## YRu2Ga2B [P4/mmm]
PBEsol results
bulk elastic modulus: 165 GPa

## HgZn<sub>3</sub>STe<sub>3</sub> [R3m]
PET-OMAD-S+D3(BJ) (machine-learned potential) results
bulk elastic modulus: 55 GPa

## Li<sub>2</sub>In<sub>2</sub>TeSe<sub>3</sub> [C2]
MACE-MPA-0 (machine-learned potential) results
bulk elastic modulus: 28 GPa

## CdMg3S3Se [Pmm2]
PBEsol results
bulk elastic modulus: 56 GPa

## tribarium diantimonide [P-3m1]
rev-vdW-DF2 results
bulk elastic modulus: 27 GPa

## NbPtMo<sub>2</sub>S<sub>8</sub> [P-6m2]
r²SCAN+D3(BJ) results
bulk elastic modulus: 53 GPa

## Sc<sub>4</sub>Au<sub>3</sub>In [R-3m]
HSE06 results
bulk elastic modulus: 101 GPa

## PtAg2Cu [Cmmm]
PET-OMat-S (machine-learned potential) results
bulk elastic modulus: 134 GPa

## W<sub>2</sub>IrPt [P4/mmm]
PBEsol results
bulk elastic modulus: 347 GPa

## Be<sub>2</sub>CuGaTe<sub>4</sub> [I-42m]
PET-OMat-S (machine-learned potential) results
bulk elastic modulus: 52 GPa

## Cs4Na2Li2TeSe3 [Fmm2]
PET-OMat-S (machine-learned potential) results
bulk elastic modulus: 16 GPa

## ScTiAl<sub>4</sub> [F-43m]
PET-OMat-S (machine-learned potential) results
bulk elastic modulus: 99 GPa

## La<sub>4</sub>Lu<sub>2</sub>O<sub>9</sub> [P-3m1]
PBEsol results
bulk elastic modulus: 133 GPa

## Bi4P2Se3S [Cm]
PBEsol results
bulk elastic modulus: 40 GPa

## Au<sub>3</sub>Zn [P4/mmm]
PBEsol results
bulk elastic modulus: 162 GPa

## Ca3SeO6 [R-3]
PBE0 results
bulk elastic modulus: 124 GPa

## tantalum diboride [Pmmn]
HSE06 results
bulk elastic modulus: 264 GPa
lab value: TaB2 (AlB2-type hexagonal, P6/mmm): bulk modulus 336.3 GPa (powder, equation of state from high-pressure X-ray diffraction)

## V6CN2 [P-31m]
PBEsol results
bulk elastic modulus: 281 GPa

## V6WGe [Pm-3]
PBEsol results
bulk elastic modulus: 208 GPa

## Cs<sub>2</sub>VMnF<sub>6</sub> [Fm-3m]
PBEsol results
bulk elastic modulus: 73 GPa

## GaAl<sub>4</sub>P<sub>5</sub> [I-4m2]
r²SCAN results
bulk elastic modulus: 91 GPa

## SrSbO<sub>2</sub>Cl [Cmcm]
PBEsol results
bulk elastic modulus: 54 GPa

## BaCa<sub>2</sub>LaCu [P4/mmm]
PBEsol results
bulk elastic modulus: 24 GPa

## Ba3Lu2O7 [I4/mmm]
PBEsol results
bulk elastic modulus: 104 GPa

## BaLaAg2Zn2 [P-3m1]
PET-OMAD-S (machine-learned potential) results
bulk elastic modulus: 44 GPa

## Cs<sub>3</sub>KAu<sub>2</sub>AsP [Pm]
PBEsol results
bulk elastic modulus: 19 GPa

## HfTa<sub>3</sub>CN<sub>3</sub> [P3m1]
SevenNet-l3i5 (machine-learned potential) results
bulk elastic modulus: 330 GPa

## ZrNiSi [P4/nmm]
PBEsol results
bulk elastic modulus: 169 GPa

## MgZn<sub>2</sub>WP<sub>4</sub> [I-42m]
PBEsol results
bulk elastic modulus: 73 GPa

## GaSc3InN5 [Imm2]
PBEsol results
bulk elastic modulus: 205 GPa

## Pd7Pb [I4/mmm]
PET-OMAD-S (machine-learned potential) results
bulk elastic modulus: 167 GPa

## PtAuSn4 [P4/mmm]
PBEsol results
bulk elastic modulus: 91 GPa